Calculated properties

In2O4Sr3Te2 [R-3m] by HSE06+D3(BJ) (remark: doubtful: it includes the strain energy of another functional's geometry) -> formation enthalpy -1.65 eV per atom
C5NNb6 [P-31m] by DFT (LDA) (remark: doubtful: it includes the strain energy of another functional's geometry) -> formation enthalpy -0.76 eV per atom
indium gallium oxide (InGaO3) [Cmc21], biaxially strained by +1% in the (010) plane by HSE06+D3 -> a 3.281 Å, cell parameter along the b axis 15.04 Å, lattice parameter c 5.209 Å, mass density 6.007 g/cc, average nearest-neighbour interatomic distance 1.910 Å, minimum distance from In to its nearest neighbors 2.120 Å
F3Ga4P3 [Cm] by DFT-PBEsol -> average volume per atom 17.0 Å³ per atom
rubidium lead selenide (Rb2PbSe2) [Ibam] by PET-OMAD-S (machine-learned potential) (remark: without LO-TO splitting) -> highest-frequency Γ mode without LO–TO splitting 153 cm^-1
YbCuGe [P63/mmc] by DFT-PBEsol -> a 4.265 Å, lattice parameter c 6.701 Å, mass density 9.730 g/cc, average nearest-neighbour interatomic distance 2.634 Å; vs lab value: YbCuGe (hexagonal): density 9.49 g/cm³ (298 K)
aluminum tetraoxycarbide [Cmc21], biaxially strained by -1% in the (001) plane by DFT-PBEsol -> average volume per atom 12.3 Å³ per atom; vs lab value: unstrained Al4CO4 (Cmc21): volume 12.46 Å³/atom (diffraction)
AgAlBr3I [P1] by DFT-r2SCAN -> formation enthalpy -1.07 eV per atom
OS3Sc2Sr [Cmc21], biaxially strained by +1.5% in the (001) plane by DFT-PBEsol -> strain energy 3.064 meV atom⁻¹, ⟨σ∥⟩ (tension positive) 1.778 GPa
HfTa2SiC4 [P3m1], on the lattice of HfTi2SiC4 by AM05 -> calculated Eg 0.00 eV
potassium scandium bismuth sulfide (K2Sc2Bi2S) [I4/mmm] by rVV10 -> average volume per atom 31.6 Å³ per atom
O5PRu2 [I41/amd], keeping the Fe2PO5 lattice by DFT-r2SCAN -> DOS within ~0.4 eV of EF 0.165 states/eV per atom
Sc-Ni-Zn compound Sc3Ni2Zn [P4/mmm] by PET-OMat-S (machine-learned potential) -> elastic constant C44 47.60 GPa, Voigt-Reuss-Hill Poisson ratio ν_VRH 0.308, longitudinal sound speed in the polycrystalline material 5.264 km/s, S-wave velocity of the polycrystalline material 2.774 km/s, Debye temperature from elastic constants 360.6 K
USbBi [P4/nmm], +1.2% biaxial strain in the (001) plane by DFT-PBEsol -> a 4.405 Å, lattice parameter c 8.581 Å, mass density 11.35 g/cc, average nearest-neighbour interatomic distance 3.074 Å, minimum distance from Sb to its nearest neighbors 3.053 Å, d_max from Sb to its first coordination shell 3.149 Å
barium nickel oxide (Ba3NiO4) [R-3c] by DFT-r2SCAN -> average volume per atom 18.4 Å³ per atom
Bi3O2S4Sb [Cm], at a pressure of 1.5 GPa by DFT-r2SCAN -> average volume per atom 22.4 Å³ per atom
STe6Zn7 [I-4m2] by PET-OMat-S (machine-learned potential) -> bulk elastic modulus 45 GPa
CsAuHgSe2 [Cmme], on the lattice of CsAuHgS2 by DFT-r2SCAN -> bulk elastic modulus 30 GPa
indium scandium oxide (In3ScO6) [R-3] by DFT-r2SCAN -> formation enthalpy -2.33 eV per atom
MnGa2Se4 [I-4], -0.5% uniaxial strain along [001] by DFT-HSE06 -> strong-absorption onset (α = 10 μm⁻¹) 3.627 eV, reflectivity R(λ = 589 nm) 19.50 %, refractive index at 589 nm 2.582, imaginary part of the refractive index at 589 nm 0.000, refractive index at 193 nm 2.438, imaginary part of the refractive index at 193 nm 1.763
B2O6PtSr [R-3], (0001) biaxial strain, ε∥ = -3.6%, ε⊥ = 0 by DFT-PBEsol -> conduction-band effective mass 2.15 m₀
LaMn2NSi [Cmcm] by DFT-PBEsol -> max. atomic spin moment ms 1.969 μB
NaAcPb2S4 [Cccm] by DFT-PBEsol -> average volume per atom 26.0 Å³ per atom
vanadium niobium oxide (VNbO5) [P4/nmm], uniaxially strained by -0.75% along [100] by r2SCAN+rVV10 (remark: doubtful) -> conduction-band effective mass 1.57 m₀